DFT results

r2SCAN+rVV10 predicts that Ca4AsBr5 (space group C2/m, monoclinic) has a C44 of 18.0 GPa, a C55 of 9.4 GPa, a C66 of 15.0 GPa, a C15 of 2.4 GPa, a C25 of -2.1 GPa and a C35 of -5.4 GPa.
HSE06 predicts that Eu2TbPuO6 (space group C2/m, monoclinic) (remark: 4f levels left out) has a computed minimum direct energy gap of 0.16 eV.
r²SCAN gives TbNiSn (space group Pnma, orthorhombic) a mean Tb Bader volume of 17.6 Å^3, a mean Ni Bader volume of 18.2 Å^3 and a mean Sn Bader volume of 25.1 Å^3.
r²SCAN gives Nb2ZnIn (space group P4/mmm, tetragonal) a ρλ figure of merit along the worst transport axis of 21.4 ×10⁻¹⁶ Ω m².
HSE06 gives PbFePuO5 (space group C2/c, monoclinic) a computed minimum direct energy gap of 2.64 eV.
r²SCAN gives CaFeNiGe2 (space group I-4m2, tetragonal) (remark: metallic, and in good metals electrons carry most of the heat) a K/G of 1.84, a longitudinal speed of sound of 5.14 km/s, a shear sound velocity of 2.88 km/s, an average acoustic velocity of 3.21 km/s, a Debye temperature of 372 K and a κL,min of 0.92 W m-1 K-1.
r²SCAN predicts that PbMoO3(SeO3) (space group P-1, triclinic) has a 4p-projected electron count per Se site in the occupied bands of 2.1, a mean energy of the filled selenium 4p states measured from the valence band edge of -4.83 eV, a 2p-projected electron count per O site in the occupied bands of 4.8 and a mean energy of the filled oxygen 2p states measured from the valence band edge of -2.90 eV.
As measured, Sr2GaNbO6 (I4/m) has a band gap of 3.8 eV (powder, diffuse reflectance). HSE06 gives Sr2GaNbO6 (space group C2/m, monoclinic) a computed band-gap energy of 5.0 eV.
r²SCAN gives Ca2RhSi3 (space group Fmmm) a lightness (L*) of 72, an a* of 2, a CIE 1976 b* coordinate of 7 and a C*ab of 8.
r2SCAN+rVV10 predicts that CuIrTe4 (space group C2/m, monoclinic) has a lightness (L*) of 80, an a* of 2, a CIE 1976 b* coordinate of 2 and a C*ab of 3.
r²SCAN gives CaPd2Sn (space group P63/mmc, hexagonal) a bare intraband plasma frequency ħω_p of 6.16 eV, a lowest bare plasma energy over all polarisations of 4.76 eV, an energy of the lowest plasmon mode of 11.28 eV, a plasmonic quality factor −ε1/ε2 at 633 nm of 0.51, a solar absorptivity of the opaque material of 35 % and a fraction of daylight transmitted by a 10-nm-thick film of 48 %.
r2SCAN+rVV10 shifted to the HSE06 gap gives C14H14N2 (space group P-1, triclinic) a lowest photon energy with direct absorption coefficient α_dir ≥ 1 μm⁻¹ of 3.80 eV, a computed E_onset − Eg of 0.08 eV, a lowest photon energy with direct absorption coefficient α_dir ≥ 10 μm⁻¹ of 3.95 eV, an optical absorption coefficient for vertical transitions at a wavelength of 589 nm of 0.00 per μm and an ideal solar cell efficiency for a 0.5 μm thick absorber with direct absorption only of 0.3 %.
r²SCAN predicts that Ca12Cu6Ga (space group Im-3, cubic) has a lightness (L*) of 83, an a* of -5, a CIE 1976 b* coordinate of 9 and a C*ab of 11.
r2SCAN+rVV10 predicts that CsZnCmS3 (space group Cmcm, orthorhombic) has a mean Cs Bader volume of 37.0 Å^3, a mean Zn Bader volume of 13.1 Å^3, a mean atomic basin volume of curium from Bader analysis of 19.2 Å^3 and a mean S Bader volume of 32.0 Å^3.
r2SCAN+rVV10 gives Y6ZnTe3S2 (space group C2/m, monoclinic) (remark: metallic, and in good metals electrons carry most of the heat) a K/G of 1.66, a longitudinal speed of sound of 4.77 km/s, a shear sound velocity of 2.76 km/s, an average acoustic velocity of 3.06 km/s, a Debye temperature of 309 K and a κL,min of 0.66 W m-1 K-1.
r2SCAN+rVV10 predicts that FrLuCuS3 (space group Cmcm, orthorhombic) has an E_f of -1.5 eV/atom.